First-principles data

Be4MgB3 (space group P4/mmm)
functional: r2SCAN meta-GGA
enthalpy of formation: 0.0 eV atom⁻¹

FeO (space group C2/c)
functional: r2SCAN meta-GGA
maximum local moment m_max: 3.30 μB
saturation magnetisation μ_0M_s: 0.00 T
absolute spin polarisation at the Fermi level: 0.0 %
magnetic energy difference ΔE = E_other − EFM (lowest-energy other order): -123 meV per magnetic atom
expt.: FeO (Fm-3m): ordered moment 4.03 μB (for Fe, for the composition Fe₀.₉₉O, at 8 K, by neutron diffraction, on a powder)

LiVO5P (space group Pnma)
functional: r2SCAN+U
ρ_calc: 3.35 g/cm3
energy above the convex hull of competing phases: -37 meV per atom

TiP (space group P6_3/mmc)
functional: DFT (PBE)
bulk modulus B: 139 GPa

Ag2GeTe3 (space group Imm2)
functional: HSE06 hybrid DFT
calculated bandgap energy: 0.0 eV
expt.: Ag2GeTe3 (phase not stated): band gap 0.25 eV (existence of the compound disputed)

SnS2O7 (space group P2_1)
functional: DFT (PBE)
cell volume per atom: 19 Å^3/atom

Sn2IrRuZr2 (space group P-4m2)
functional: r2SCAN meta-GGA
ρ_calc: 9.22 g/cm3
energy above the convex hull of competing phases: 140 meV per atom
cohesive energy: 5.81 eV atom⁻¹
electronic density of states at the Fermi level N(EF): 1.51 per eV per atom

VHfF6 (space group Fm-3m)
functional: r2SCAN meta-GGA
shear modulus: 36 GPa
modulus of elasticity in tension: 94 GPa

KIO4 (space group I4_1/a)
functional: rev-vdW-DF2
cell volume per atom: 17 Å^3/atom
expt.: volume 17.49 Å³/atom (diffraction)

Bi3SbO7 (space group P-1)
functional: r2SCAN meta-GGA
cell volume per atom: 15 Å^3/atom
expt.: volume 14.88 Å³/atom (diffraction)

Ir2TeI4 (space group P-1)
functional: HSE06 hybrid DFT
calculated minimum vertical gap between the valence and conduction bands: 1.98 eV

CsAgCdS2 (space group Cmme)
functional: r2SCAN+rVV10
total magnetic moment per atom: 0.0 μ_B/atom

CuCaOBr (space group R-3m)
functional: r2SCAN meta-GGA
enthalpy of formation: -1.8 eV atom⁻¹

NiAs-type MnSe (space group P63/mmc), double counting: following, kelvin: 600
functional: PBEsol+DMFT at 600 K with no U on the anions
DMFT magnetic-ion character of the band-edge states (lesser of the two edge values, 0 if there is no gap or a broad band defines it): 0.0 %

SrRbCl3 (space group R-3)
functional: r2SCAN+rVV10
enthalpy of formation: -2.6 eV atom⁻¹

As2S3 (space group P31m)
functional: vdW-DF-cx
total magnetic moment per atom: 0.0 μ_B/atom